Simulation summary

Compound  Symmetry  Case  measured  Method  Remark  Result
KRb2F3  I4/mmm  -  -  GGA-PBEsol  doubtful  hole conductivity effective mass (directional harmonic mean) 5.232 mₑ
Mo$_{6}$RhCu  Pm-3  -  -  MACE-MPA-0 (machine-learned potential)  -  compression modulus 281 GPa
HgGa4P4Te  R3m  -1.2% biaxial strain in the (0001) plane  -  PET-OMat-S (machine-learned potential)  -  volume 22.9 Å^3/atom
CaMgO$_{2}$  Pmmn  (001)-plane biaxial strain: +2.4%  -  GGA-PBEsol  -  lowest optical phonon frequency at Γ (imaginary shown as negative) -64.89 cm⁻¹; average high-frequency dielectric constant 3.693; long-wavelength refractive index n$_{∞}$ averaged over polarisation directions 1.922
Ta4Nb4NiPd3  I4mm  at 6 GPa  -  PET-OMAD-S (machine-learned potential)  without LO-TO splitting  highest Γ-point phonon frequency 234 cm⁻¹
GeTe$_{2}$  P-3m1  -  -  HSE06  -  lowest optical phonon frequency at Γ (imaginary shown as negative) 113.1 cm⁻¹
rhombohedral graphite (C)  -  -  volume 8.74 Å³/atom (diffraction)  rev-vdW-DF2  -  volume 8.6 Å^3/atom
LiNbO3-type ZnGeO3  R3c  -  -  HSE06  -  calculated bandgap 3.68 eV
Mg$_{3}$HgTe$_{4}$  P-43m  -  -  RS-DDH+SOC  -  calculated bandgap 1.88 eV
LiTiPdAl  F-43m  -  -  r²SCAN  -  mean phonon thermal conductivity κ$_{ph}$ at a temperature of 300 K 15.48 W/m-K; average κ$_{L}$ at 300 K (isotopically pure) 16.63 W/m-K
MgRh$_{2}$Zn  Fm-3m  -  -  r²SCAN  -  volume 13.9 Å^3/atom
Sr$_{2}$CrNbO$_{6}$  C2/m  at p = 6 GPa  -  HSE06  not the ground state  largest local spin magnetic moment μ$_{spin}$ 2.525 μB
Fe2Sb2O7  C2/m  -  -  CHGNet 0.3.0 (machine-learned potential)  not the ground state; doubtful: it relaxed to a cell whose proportions differ from the given one's by over 8%  volume 14.7 Å^3/atom
Ti$_{3}$In  P4/mmm  -  -  GGA-PBEsol  -  density of states N(E) averaged over approximately E$_{F}$ ± 0.2 eV 0.990 states/eV per atom; avg. Fermi velocity v$_{F}$ 2.641 10⁵ m/s; Drude plasma energy ħω_p averaged over directions 3.847 eV; ħω_p,ab 4.029 eV; bare c-axis plasma frequency ω$_{p}$,c 3.454 eV; direction-averaged resistivity scaling figure of merit (ρ$_{0λ}$) 12.05 10⁻¹⁶ Ω m²
HfSn$_{2}$S$_{6}$  R-3  -  -  rVV10  -  C$_{13}$ 14.46 GPa; C$_{33}$ 33.31 GPa; C$_{44}$ 8.88 GPa; polycrystalline Poisson's ratio ν (Hill average) 0.272
chalcopyrite AgAlS$_{2}$  -  -2% [001] uniaxial strain  AgAlS2 (I-42d): band gap 3.19 eV (the energy of the direct band-edge exciton, at 300 K, by thermoreflectance spectroscopy, on a single crystal)  HSE06  -  calculated bandgap 3.18 eV
AgBTe2  I-42d  -  -  DD-r²SCANH  -  calculated bandgap 1.96 eV
Nb4ZnAlN2  P-6m2  -  -  r²SCAN+D3(BJ)-ATM+SOC  -  volume 13.9 Å^3/atom
HfZr$_{2}$Co$_{3}$Zn$_{3}$In$_{3}$  Imm2  -  -  vdW-DF3-opt1  -  volume 15.8 Å^3/atom
SrGa$_{4}$O$_{7}$  C2/c  -0.8% [001] uniaxial strain  -  MACE-MPA-0+D3(BJ) (machine-learned potential)  without LO-TO splitting  highest Γ-point phonon frequency 767 cm⁻¹
SnSiGe$_{2}$  R3m  (0001)-plane biaxial strain: -1.5%  -  rev-vdW-DF2  -  volume 25.1 Å^3/atom
MgGeP$_{2}$O$_{8}$  C2/m  -1% [001] uniaxial strain  -  HSE06+BSE  -  E$_{b}$^exc of the direct-exciton ground state 0.816 eV; n(589 nm) with excitonic effects 1.786
dehydroxylated pyrophyllite (Al$_{2}$Si$_{4}$O$_{11}$)  P-1  -1.5% [010] uniaxial strain  unstrained Al2Si4O11 (P-1): volume 13.02 Å³/atom (diffraction)  HSE06+D3(BJ)  -  volume 12.6 Å^3/atom
In$_{3}$AlN$_{2}$SbP  Cm  -  -  LDA  -  volume 20.1 Å^3/atom